DFT results

Pd3Mg [P63/mmc] by r²SCAN → V/N 15.3 A^3/atom
Ho2CN2O2 [P-3m1] by TASK → total magnetic moment per atom 1.14 μB/atom
C18H14O2Se2 [P-1], same cell size and shape as C18H14O2S2 by LDA → computed Eg 0.80 eV
MgRuCo2C [P4/mmm], +1.5% biaxial strain in the (001) plane by LDA → total magnetic moment per atom 0.10 μB/atom
CdHgSeTe [P4/nmm] by PET-MAD-S 1.6 (machine-learned potential) → lowest zone-center optical phonon frequency (negative if imaginary) 24.92 cm-1
YLuAsSb [R3m], same cell size and shape as LaYAsSb by r²SCAN → K0 43 GPa
ZnSnSe2 [P63mc] by evGW0@r²SCAN → computed Eg 1.18 eV
C4H6 [C2/m], (001) plane strained biaxially by -0.75% by r²SCAN → electron band mass 0.66 m0
C5H5ClIAs [P21/m], at 3 GPa by rVV10 (remark: doubtful: the cell isn't fully relaxed; without LO-TO splitting) → highest optical phonon frequency at Γ 3128 cm-1
ordered Rh5Si0.5Ge2.5 [Pm] by r²SCAN → lattice constant a 5.471 Å, b lattice parameter 3.926 Å, c lattice constant 10.47 Å, ρ_calc 10.49 g/cc, average nearest-neighbor distance 2.412 Å, β (conventional cell) 90.02 °
C5H6N2O5 [P-1], at a pressure of 3 GPa by DD-RSH-CAM (remark: doubtful: the k-points may have missed a band edge, or a crossing of bands) → computed Eg 4.79 eV
Ga3Fe2Mn [Cmmm] by PET-OMat-S (machine-learned potential) → ΔEf -0.10 eV per atom
cesium hexaiodotellurate [Fm-3m] by N12 → V/N 47.2 A^3/atom
MoTa2Se4Te2 [P3m1] by HSE (remark: doubtful: it includes the strain energy of another functional's geometry) → ΔEf -0.73 eV per atom
CoCdMgAs2O8 [P1], (001) plane strained biaxially by +0.8% by GGA-PBEsol → total magnetic moment per atom 0.23 μB/atom
kotulskite (palladium monotelluride) [P63/mmc] by r²SCAN → V/N 21.8 A^3/atom; vs expt.: volume 21.17 Å³/atom (diffraction)
C12H4N2Se2 [P-1] by r²SCAN+D3(BJ) → lattice constant a 3.883 Å, b lattice parameter 7.891 Å, c lattice constant 16.99 Å, ρ_calc 2.174 g/cc, average nearest-neighbor distance 1.263 Å
CuCo5P [P4/mmm] by HSE → total magnetic moment per atom 1.23 μB/atom
RhIrFe2Zr4 [P4/mmm] by GGA-PBEsol → total magnetic moment per atom 0.24 μB/atom
cerium fluorosulfide [P4/nmm] by PBEsol+SOC → total magnetic moment per atom 0.28 μB/atom
Cd3BaO4 [Cmmm] by MACE-MPA-0 (machine-learned potential) → lowest zone-center optical phonon frequency (negative if imaginary) -125.0 cm-1
V2S5 [Pmmn] by HSE06+D3 → computed lowest direct bandgap 1.463 eV, optical transition energy (median) 3.894 eV
Pb7S3SeTe3 [R3m] by r²SCAN → electron band mass 0.26 m0
Sc3Ag3ReSe8 [R-3m] by r²SCAN (remark: doubtful) → maximum local spin moment 2.135 μ_B